DFT results

Within GGA-PBEsol, Al$_3$In$_2$As$_2$Sb$_3$ (No. 160) (remark: without LO-TO splitting) is found to have a highest-frequency Γ mode without LO–TO splitting of 353 cm^-1.

Pb4SnSe3Te2 (R3m) was studied in r²SCAN (remark: without LO-TO splitting), where its highest-frequency Γ mode without LO–TO splitting equals 145 cm^-1.

HfCdO$_3$ (No. 148) was studied in HSE06 (remark: without LO-TO splitting), where its highest-frequency Γ mode without LO–TO splitting equals 657 cm^-1.

Pt$_2$PdSrO$_6$ (No. 65) (+4.5% biaxial strain in the (100) plane, other dimensions held) was studied in r²SCAN (remark: without LO-TO splitting), where its highest-frequency Γ mode without LO–TO splitting equals 605 cm^-1.

Within GGA-PBEsol, wurtzite-derived Zn$_2$PN$_3$ (+2% uniaxial strain along [100]) (remark: without LO-TO splitting) is found to have a highest-frequency Γ mode without LO–TO splitting of 957 cm^-1.

Within MACE-MPA-0 (machine-learned potential), La4Pb3GeO4 (I4mm) (remark: without LO-TO splitting) is found to have a highest-frequency Γ mode without LO–TO splitting of 458 cm^-1.

Within r²SCAN, Rb2TlPO4 (Imm2) (remark: without LO-TO splitting) is found to have a highest-frequency Γ mode without LO–TO splitting of 1017 cm^-1.

AlRhRu (No. 63) (on the lattice of RuCoAl) was studied in GGA-PBEsol (remark: without LO-TO splitting), where its highest-frequency Γ mode without LO–TO splitting equals 410 cm^-1.

V$_2$WZr (No. 225) was studied in GGA-PBEsol (remark: without LO-TO splitting), where its highest-frequency Γ mode without LO–TO splitting equals 238 cm^-1.

Within rVV10, Hf$_2$MoS$_6$ (No. 148) (remark: without LO-TO splitting) is found to have a highest-frequency Γ mode without LO–TO splitting of 329 cm^-1.

Within optB88-vdW, LuH$_2$Br (No. 166) (remark: without LO-TO splitting) is found to have a highest-frequency Γ mode without LO–TO splitting of 1302 cm^-1.

Within GGA-PBEsol, Ba2MgCaSe4 (P2/m) (remark: without LO-TO splitting) is found to have a highest-frequency Γ mode without LO–TO splitting of 220 cm^-1.

ordered Rb$_{0.5}$K$_{2.5}$P (No. 156) was studied in GGA-PBEsol (remark: without LO-TO splitting), where its highest-frequency Γ mode without LO–TO splitting equals 168 cm^-1.

Within LDA, CdSrAsI (No. 166) (+2% biaxial strain in the (0001) plane) (remark: without LO-TO splitting) is found to have a highest-frequency Γ mode without LO–TO splitting of 182 cm^-1.

Within PET-MAD-S 1.6 (machine-learned potential), Al$_3$CuPd$_4$ (No. 123) (remark: without LO-TO splitting) is found to have a highest-frequency Γ mode without LO–TO splitting of 319 cm^-1.

ordered MgSe$_{0.5}$Te$_{0.5}$ (No. 122) (at 6 GPa) was studied in r²SCAN (remark: without LO-TO splitting), where its highest-frequency Γ mode without LO–TO splitting equals 346 cm^-1.

Al$_5$P$_2$As$_2$N (No. 160) was studied in GGA-PBEsol (remark: without LO-TO splitting), where its highest-frequency Γ mode without LO–TO splitting equals 679 cm^-1.

Measurements on AlSb (F-43m) find a highest zone-centre phonon of 319 cm⁻¹ (infrared reststrahlen reflectivity). Within r²SCAN, AlSb (No. 136) (remark: without LO-TO splitting) is found to have a highest-frequency Γ mode without LO–TO splitting of 333 cm^-1.

high-temperature tetragonal NbPO$_5$ was studied in r²SCAN (remark: without LO-TO splitting), where its highest-frequency Γ mode without LO–TO splitting equals 1177 cm^-1.

Within GGA-PBEsol, Sr2MgSb2 (Cmc21) (remark: without LO-TO splitting) is found to have a highest-frequency Γ mode without LO–TO splitting of 254 cm^-1.

Within HSE06, Cd3HgZn2Te6 (Cm) (+3% biaxial strain in the (100) plane) (remark: without LO-TO splitting) is found to have a highest-frequency Γ mode without LO–TO splitting of 167 cm^-1.

Within r²SCAN, CoBaO$_2$ (No. 63) (remark: without LO-TO splitting) is found to have a highest-frequency Γ mode without LO–TO splitting of 626 cm^-1.

ZrWSiGe (No. 25) was studied in GGA-PBEsol (remark: without LO-TO splitting), where its highest-frequency Γ mode without LO–TO splitting equals 393 cm^-1.

Within GGA-PBEsol, ZnCdMg$_2$O$_4$ (No. 121) (+2.4% biaxial strain in the (001) plane, other dimensions held) (remark: without LO-TO splitting) is found to have a highest-frequency Γ mode without LO–TO splitting of 482 cm^-1.